{"compound": "NiCu2Sn4", "space_group": "C2/m", "system": "uniaxial strain ε = +2% along [001]", "method": "PET-OMat-S (machine-learned potential)", "volume [Å³ per atom]": 19.5}
{"compound": "Ba2SiSe5", "space_group": "Cm", "method": "DFT-PBEsol", "volume [Å³ per atom]": 29.6}
{"compound": "K2ScH5", "space_group": "P4/mmm", "method": "SevenNet-0 (machine-learned potential)", "volume [Å³ per atom]": 19.1}
{"compound": "InAl2Sb3", "space_group": "I-4m2", "method": "DFT (r2SCAN)", "volume [Å³ per atom]": 31.3}
{"compound": "HgBe3S2Se2", "space_group": "Pmm2", "system": "+1.6% (001) biaxial strain", "method": "DFT (LDA)", "volume [Å³ per atom]": 17.8}
{"compound": "IrRu", "space_group": "Pm-3m", "method": "DFT-PBEsol", "volume [Å³ per atom]": 14.2}
{"compound": "PdPt5Ag2", "space_group": "Immm", "system": "uniaxial strain ε = +0.8% along [001]", "method": "EAM (force field)", "volume [Å³ per atom]": 15.0}
{"compound": "Fr3CsPt2H4", "space_group": "Amm2", "method": "r2SCAN+SOC", "volume [Å³ per atom]": 27.3}
{"compound": "Sc2CuSn", "space_group": "F-43m", "method": "PET-MAD-S 1.6 (machine-learned potential)", "volume [Å³ per atom]": 19.4}
{"compound": "YNiP2", "space_group": "I-4m2", "method": "DFT-PBEsol", "volume [Å³ per atom]": 16.1}
{"compound": "AgF2H", "space_group": "P63/mmc", "method": "DFT (r2SCAN)", "volume [Å³ per atom]": 14.0}
{"compound": "ZnBiBr", "space_group": "Cmcm", "method": "r2SCAN+D3(BJ)-ATM", "volume [Å³ per atom]": 31.3}
{"compound": "CdO", "space_group": "Fm-3m", "method": "TM", "volume [Å³ per atom]": 13.2, "experiment": "volume 12.95 Å³/atom (diffraction)"}
{"compound": "Cs3RbC4N4", "space_group": "Fmm2", "method": "hybrid DFT (HSE06)", "volume [Å³ per atom]": 30.6}
{"compound": "BeHgGeS4", "space_group": "I-4", "method": "SevenNet-0 (machine-learned potential)", "volume [Å³ per atom]": 21.6}
{"compound": "Ni2Te", "space_group": "Cmcm", "system": "+1.5% biaxial strain in the (010) plane", "method": "DFT (LDA)", "volume [Å³ per atom]": 16.4}
{"compound": "Sn2Ge3S2Se3", "space_group": "R3m", "method": "HSEsol", "volume [Å³ per atom]": 22.9}
{"compound": "InHBr2", "space_group": "P6_3/mmc", "method": "HSE06+D3", "volume [Å³ per atom]": 21.4}
{"compound": "Hf2ZnIn", "space_group": "P4/mmm", "method": "DFT (r2SCAN)", "volume [Å³ per atom]": 19.5}
{"compound": "BAlPSb", "space_group": "R3m", "method": "LAK", "volume [Å³ per atom]": 20.1}
{"compound": "Cu4AlGaS6", "space_group": "Cm", "system": "-1.2% (001) biaxial strain", "method": "PET-OMAD-S (machine-learned potential)", "volume [Å³ per atom]": 17.5}
{"compound": "cubic AlAs", "system": "uniaxial strain ε = +1.5% along [110]", "method": "CHGNet 0.3.0 (machine-learned potential)", "volume [Å³ per atom]": 23.6, "experiment": "unstrained AlAs (F-43m): volume 22.67 Å³/atom (diffraction)"}
{"compound": "RbAuS2O8", "space_group": "P-1", "method": "DFT-PBEsol", "volume [Å³ per atom]": 15.3, "experiment": "volume 14.54 Å³/atom (diffraction)"}
{"compound": "NiCdGa", "space_group": "Amm2", "method": "DFT (LDA)", "volume [Å³ per atom]": 16.2}